When Mg₄TaNbN₆ (space group No. 8) is calculated with DD-r2SCANH, the calculated bandgap energy is 4.57 eV.

When TiPt₂Se₅Te (space group No. 8) (lattice fixed to that of ZrPt₂Se₅Te) is calculated with GW (G0W0 from r2SCAN), the calculated bandgap energy is 0.91 eV.

We ran LDA on Al3P2As (space group C222) and found that its calculated bandgap energy is 1.18 eV.

We ran LDA on BaCuSi (space group No. 194) and found that its calculated bandgap energy is 0.00 eV.

When Hf₂PtS₆ (space group No. 164) is calculated with r2SCAN50+SOC, the calculated bandgap energy is 3.91 eV.

When LiCd₂GaS₄ (space group No. 121) (biaxially strained by +3% in the (001) plane) is calculated with HSE06, the calculated bandgap energy is 2.99 eV.

When Sc2InN3 (space group I4/mmm) is calculated with HSE06, the calculated bandgap energy is 1.60 eV.

We ran PBEsol+DMFT on Mo₄ZrN₄ (space group No. 87) and found that its calculated bandgap energy is 0.00 eV.

We ran DD-RSH-CAM on ScGa₂AlN₄ (space group No. 156) (biaxially strained by -1.5% in the (0001) plane) and found that its calculated bandgap energy is 4.19 eV.

We ran HSE06 on Be₂Hg₂ZnS₅ (space group No. 119) (-1.2% strain applied along the [110] axis) and found that its calculated bandgap energy is 2.05 eV.

When ordered Al₀.₅Ga₀.₅Pd (space group No. 63) is calculated with HSE06, the calculated bandgap energy is 0.00 eV.

Experimentally, P3N5 (amorphous) has an optical gap of 5.1 eV (film, approximate value). We ran DD-r2SCANH on gamma-P3N5 (space group Imm2) and found that its calculated bandgap energy is 4.79 eV.

We ran PBEsol on GeSiC2 (space group R3m) (at 10 GPa) (remark: doubtful: the gap is so narrow that the bands may be crossed or inverted) and found that its calculated bandgap energy is 0.11 eV.

When Pb₆S₂Te₃Se (space group No. 38) is calculated with DD-r2SCANH+SOC (remark: doubtful: the k-points may have missed a band edge, or a crossing of bands), the calculated bandgap energy is 0.16 eV.

We ran PBEsol on DyAu3Ga2 (space group P6/mmm) and found that its calculated bandgap energy is 0.00 eV.

When FeNi₂Ge (space group No. 225) is calculated with WC, the calculated bandgap energy is 0.00 eV.

When Ti₂MoAl (space group No. 123) is calculated with WC, the calculated bandgap energy is 0.00 eV.

Measurements on Cd2ZnSe3 (alloy, P63mc) find a band gap of 1.99 eV (295 K, photoluminescence). We ran r²SCAN on Cd₂ZnSe₃ (space group No. 9) and found that its calculated bandgap energy is 1.23 eV.

We ran GW (G0W0 from PBEsol) on YSc₂InN₄ (space group No. 139) and found that its calculated bandgap energy is 1.67 eV.

When MoGe (space group No. 198) is calculated with HSE12, the calculated bandgap energy is 0.00 eV.

In experiments on unstrained GaP0.8As0.2 (alloy, F-43m), the band gap is 2.06 eV (polycrystal, indirect, photovoltaic and luminescence). When ordered GaP₀.₈As₀.₂ (space group No. 44) (lattice fixed to that of Al₅P₄As) is calculated with HSEsol, the calculated bandgap energy is 2.06 eV.

We ran PBEsol on Ga₄PAs₂Sb (space group No. 25) (lattice fixed to that of Al₄PAs₂Sb) (remark: doubtful: the gap is so narrow that the bands may be crossed or inverted) and found that its calculated bandgap energy is 0.10 eV.

We ran r2SCAN+D3(BJ)-ATM on ZnAl (space group No. 166) and found that its calculated bandgap energy is 0.00 eV.

When BaCu₂HfS₄ (space group No. 23) ([100] axis strained by +2.4%, remaining dimensions unchanged) is calculated with PBEsol, the calculated bandgap energy is 1.18 eV.